Formula	Symmetry	Case	Theory	Remark	Result	expt.
CoNi$_3$CuAl$_5$	P4mm, No. 99	Ni$_{Cu}^{×}$, 40-atom cell	BEEF-vdW	-	mean density of states in a window of roughly ±0.4 eV centred on E$_F$ 0.407 states/eV per atom; spin polarisation of the electronic states near the Fermi level 3.78 %; net spin magnetization integrated over the cell 1.733 Bohr magnetons; maximum atom-resolved spin moment 0.475 Bohr magnetons	-
Hf$_6$Sn$_2$Ge	P-62m, No. 189	-	HSE06 hybrid DFT	doubtful: it includes the strain energy of another functional's geometry	ΔE$_f$ -0.5 eV per atom	-
RhCo$_2$Pt	I-4m2, No. 119	(1 0 0)-oriented surface, 3.7 Å film	r2SCAN meta-GGA	-	mean density of states in a window of roughly ±0.2 eV centred on E$_F$ 0.708 states/eV per atom; spin polarisation of the electronic states near the Fermi level -49.27 %; maximum atom-resolved spin moment 2.218 Bohr magnetons	-
Pb$_2$SnS$_2$Se	P-3m1, No. 164	(11-20)-oriented surface, 8.4 Å film	DFT-LDA	-	IP 4.7 eV	-
InGaN$_2$	Pc, No. 7	-	HISS	-	calculated largest energy gap near the Fermi level 2.355 eV; calculated occupied-unoccupied gap 2.355 eV	In0.5Ga0.5N (alloy, wurtzite, P63mc): band gap 1.75 eV (film, 295 K, optical absorption)
Ta3W3Mo	R3m	(11-20) surface, 11.3 Å film	EAM (force field)	-	surface energy per unit area 2.3 J m⁻²	-
Tl$_2$PbHfSe$_4$	C2/c, No. 15	V$_{Hf}^{×}$, 32-atom cell	HSE06 hybrid DFT	-	calculated largest energy gap near the Fermi level 0.449 eV; calculated occupied-unoccupied gap 0.000 eV	-
Y$_3$Sb$_2$S	P-3m1, No. 164	-	PET-OMat-S (machine-learned potential)	-	bulk modulus B 66 GPa	-
TiRhPtAu	I-4m2, No. 119	-	r2SCAN meta-GGA	-	mean density of states in a window of roughly ±0.4 eV centred on E$_F$ 0.541 states/eV per atom	-
Ni5PdAgBi	Amm2	-	DFT (PBEsol)	-	mean density of states in a window of roughly ±0.4 eV centred on E$_F$ 1.298 states/eV per atom; spin polarisation of the electronic states near the Fermi level -22.72 %; Voigt–Reuss–Hill shear modulus 52.71 GPa; modulus of elasticity (Hill average) 143.5 GPa; maximum atom-resolved spin moment 0.256 Bohr magnetons; alloy formation enthalpy from the P4/mmm parent compounds Pd$_6$AgBi and Ni$_6$AgBi 19.28 meV per atom	-
TaIrSi	Pnma, No. 62	(0 0 1)-oriented surface, 7.3 Å film	DFT-LDA	-	mean density of states in a window of roughly ±0.2 eV centred on E$_F$ 0.633 states/eV per atom	-
iridium oxide	Pa-3, No. 205	Se$_{Ir}$, 1 in 16	PET-OMat-S (machine-learned potential)	-	energy of substitution 1.7 eV	-